Simulation summary

| compound | symmetry | system | method | remark | result | expt. |
|---|---|---|---|---|---|---|
| ScGa₃Al₃Sb₇ | R3m | - | vdW-DF2 | doubtful: the gap is so narrow that the bands may be inverted | harmonic mean of the directional hole effective masses 0.130 m_e | - |
| Zr₂MnIr₂NiAl₂ | P4̄m2 | - | r2SCAN-L | - | DOS within ~0.2 eV of E_F 0.489 states/eV per atom | - |
| HfZr₂PdNi₃P₄ | Pm | - | SevenNet-l3i5 (machine-learned potential) | - | frequency of the lowest Γ-point optical mode (negative values denote imaginary frequencies) 86.65 cm^-1 | - |
| Ga₂B₂P₃Sb | R3m | biaxial ε_∥ = +3%, (0001) plane | TPSSh | - | computed band gap 0.90 eV | - |
| VReTe₄ | Cm | at 4 gigapascals | LDA | - | DOS within ~0.2 eV of E_F 0.515 states/eV per atom | - |
| CsCl-type TiCo | - | - | r2SCAN | - | elastic modulus C12 101.9 GPa; elastic modulus C44 89.17 GPa; maximum spin magnetic moment on a single atom 1.375 μ_B; isotropic Poisson ratio (VRH) 0.267; longitudinal sound velocity v_l (polycrystalline) 6.453 km s⁻¹; polycrystalline transverse sound velocity 3.639 km s⁻¹ | C12 = 129 GPa (rectangular parallelepiped resonance), C44 = 68 GPa (rectangular parallelepiped resonance) |
| Mg2GdLi | I4/mmm | - | PBEsol+SOC | - | DOS within ~0.4 eV of E_F 1.368 states/eV per atom; maximum spin magnetic moment on a single atom 6.919 μ_B; maximum on-site orbital magnetic moment (absolute value) 0.107 μ_B | - |
| TlGeTe₃ | P2₁/m | - | PET-OMat-S (machine-learned potential) | - | mean atomic volume 31.8 A^3/atom | - |
| BaSrTe2O8 | P-3m1 | - | r2SCAN | - | G_VRH 12.10 GPa; E_Hill 33.43 GPa; elastic modulus C11 67.13 GPa; elastic modulus C12 44.08 GPa; elastic modulus C13 32.54 GPa | - |
| Ag₂In₃Bi | Fmm2 | - | PET-OMat-S (machine-learned potential) | - | mean atomic volume 24.9 A^3/atom | - |
| CuZr | Pm-3m | +4.5% uniaxial strain along [111] | r2SCAN | without LO-TO splitting | highest Γ-point phonon frequency 164 cm^-1 | - |
| Ir12FeCo2 | I4/m | - | PET-OMat-S (machine-learned potential) | - | mean atomic volume 13.8 A^3/atom | - |
| Ga₆As₅Sb | Pm | - | PBEsol | - | reflectivity at 589 nm 43.53 %; refractive index at a wavelength of 589 nm 4.351; 589 nm extinction coefficient 1.480; refractive index at a wavelength of 193 nm 0.951; 193 nm extinction coefficient 2.505 | - |
| L12 trinickel silicide | - | biaxial ε_∥ = -2%, (110) plane | HSE06 | - | mean atomic volume 10.1 A^3/atom | - |
| Ba₂UMnS₆ | Fm3̄m | under uniaxial strain of +1.5% in the [110] direction | PBEsol | - | mean atomic volume 23.9 A^3/atom | - |
| K₂PdO₂ | Cmc2₁ | - | revTPSS | - | harmonic mean of the directional hole effective masses 2.546 m_e | - |
| Ga₂Al₄P₅As | Cm | biaxial ε_∥ = +3%, (001) plane | LDA | - | harmonic mean of the directional hole effective masses 0.265 m_e | - |
| HoSb₂O₄I | P4/mmm | - | DD-PBE0 | - | computed band gap 1.41 eV | - |
| Si2CN4 | Aea2 | -1% uniaxial strain along [010] | HSE06 | - | a-axis length 5.524 Å; lattice parameter b 13.76 Å; lattice constant c 4.870 Å; ρ_calc 2.229 g/cm^3; mean nearest-neighbour distance 1.485 Å; shortest N–neighbor distance in the first coordination shell 1.196 Å | Si2CN4 (Aea2): a = 5.44, b = 13.58, c = 4.81 Å (powder, diffraction, on the paper's own axes) |
| delta-AuSn | P6₃/mmc | under uniaxial strain of +0.75% in the [0001] direction | TASK | - | DOS within ~0.2 eV of E_F 0.294 states/eV per atom; Fermi-surface average of v_F 13.05 10⁵ m/s | - |
| CoMn₇ | Fm3̄m | - | r2SCAN | not the ground state; doubtful | formation enthalpy 0.48 eV atom⁻¹ | - |
| CoNi₂Cd | P4/mmm | - | PET-OMat-S (machine-learned potential) | - | frequency of the lowest Γ-point optical mode (negative values denote imaginary frequencies) 99.91 cm^-1 | - |
| Sc2PSbO8 | Cmmm | - | r2SCAN+rVV10 | - | harmonic mean of the directional hole effective masses 1.988 m_e | - |
| Ca₃Ir₂O₆ | R3̄c | - | r2SCAN | - | average electron effective mass 1.50 m_e | - |
| VCd₃ | Pm3̄m | under uniaxial strain of -1% in the [110] direction | BEEF-vdW | not the ground state | computed band gap 0.00 eV | - |
| Sr2ScO3F | P4/nmm | - | SevenNet-l3i5 (machine-learned potential) | - | frequency of the lowest Γ-point optical mode (negative values denote imaginary frequencies) 28.32 cm^-1 | - |
| Sr₂ZnPBi | P2₁/m | - | PBEsol | - | formation enthalpy -0.83 eV atom⁻¹ | - |
| TaSbO₅ | Pmc2₁ | - | TPSS | doubtful: it includes the strain energy of another functional's geometry | formation enthalpy -2.04 eV atom⁻¹ | - |
| SrVO3 | P21/m | - | PBEsol | - | a-axis length 5.811 Å; lattice parameter b 3.961 Å; lattice constant c 6.921 Å; ρ_calc 4.162 g/cm^3; mean nearest-neighbour distance 1.913 Å; conventional unit cell angle β 110.8 ° | - |
| Au2CuGa | P4/mmm | - | PET-OMat-S (machine-learned potential) | - | G_VRH 18.13 GPa; E_Hill 51.62 GPa; elastic modulus C11 154.1 GPa; elastic modulus C12 78.90 GPa; elastic modulus C13 108.6 GPa; elastic modulus C33 115.0 GPa | - |
| NbMnIrAl | F4̄3m | - | MACE-MPA-0 (machine-learned potential) | - | formation enthalpy -0.50 eV atom⁻¹ | - |
| IrRh₃Al₁₂ | Imm2 | strained +3.6% in shear between [100] and [001] | PBEsol | - | DOS within ~0.4 eV of E_F 0.221 states/eV per atom; energy relative to the unstrained structure 1.984 meV atom⁻¹; shear component of the stress tensor 1.306 GPa | - |